DFT results

Compound  Symmetry  Case  experiment  Theory  Remark  Volume [Å³/atom]
Ca2Si3O8  C2/m  ε_biax = +1% in the (001) plane  -  r2SCAN  -  10.6
MgPb3S4  C2/m  ε_biax = +1% in the (001) plane  -  r2SCAN  -  24.8
Hf4VCN4  I4mm  -  -  r2SCAN  -  11.2
InAlPAs  P3m1  +1.5% uniaxial strain along [1-100]  -  PET-OMAD-S+D3(BJ) (machine-learned potential)  -  23.5
Hf4AuCdC2  P-6m2  -  -  PBEsol  -  16.5
Cu2InAlO4  P2/m  ε_biax = -1% in the (100) plane  -  r2SCAN  -  11.7
ReSTe  F-43m  ε_biax = +3% in the (111) plane  unstrained ReSTe (F-43m): volume 21.19 Å³/atom (diffraction)  r2SCAN  -  22.6
SrRhH6  R-3m  -  -  SevenNet-0 (machine-learned potential)  -  10.7
InGaAl10N10As2  P1  -  -  r2SCAN  -  12.5
GePtS3Se  Pm  -  -  r²SCAN+rVV10  -  20.2
Ru2PdNi3GeSi2  Ama2  -  -  r2SCAN  -  12.4
ScKS2O8  C2/m  -  -  PBEsol  -  14.9
Pb2SeS  P4/mmm  ε_biax = +1.5% in the (001) plane  -  r2SCAN  -  28.9
V5W4  P-3m1  -  -  PBEsol  -  14.1
TlSbP2S6  P21  -  -  PET-MAD-S 1.6 (machine-learned potential)  -  25.3
WTe2  P-6m2  ε_biax = -1.5% in the (0001) plane  -  rev-vdW-DF2  -  25.5
CsUCuSe3  Cmcm  ε_biax = +1% in the (100) plane  unstrained CsUCuSe3 (Cmcm): volume 29.22 Å³/atom (153 K, diffraction)  SevenNet-l3i5 (machine-learned potential)  -  30.6
FePt9Cu2  P4/mmm  -  -  PET-OMat-S (machine-learned potential)  -  14.7
SnCd7Se4Te4  Pm  -  -  r²SCAN+rVV10  -  25.7
Ir3CuZn4  Cmmm  -  -  PBEsol  doubtful: it relaxed to a cell whose proportions differ from the given one's by over 8%  13.1
Hg8SeTe7  Pmm2  ε_biax = -2.4% in the (001) plane  -  PET-OMAD-S (machine-learned potential)  -  33.4
CuNi2In  I-4m2  -  -  rMS-RPBEl  -  13.0
InPTe  C2/m  -  -  r²SCAN+D3(BJ)  -  28.7
ZnO2  Pa-3  under uniaxial strain of +1% in the [110] direction  -  PET-OMat-S+D3(BJ) (machine-learned potential)  -  10.0